1. monoclinic Cu<sub>2</sub>O(SeO<sub>3</sub>): r2SCAN+U compression modulus 62 GPa [experiment: Cu2O(SeO3) (cubic, P213): bulk modulus = 74.8 GPa (quoted from earlier high-pressure experiment)]
2. Sb<sub>2</sub>S<sub>3</sub> (R-3m): r2SCAN+D4 calculated density 4.60 g/cm³, energy above the lowest-energy combination of other phases 77 meV per atom [experiment: Sb2S3 (Pnma): density = 4.64 g/cm³ (288 to 298 K)]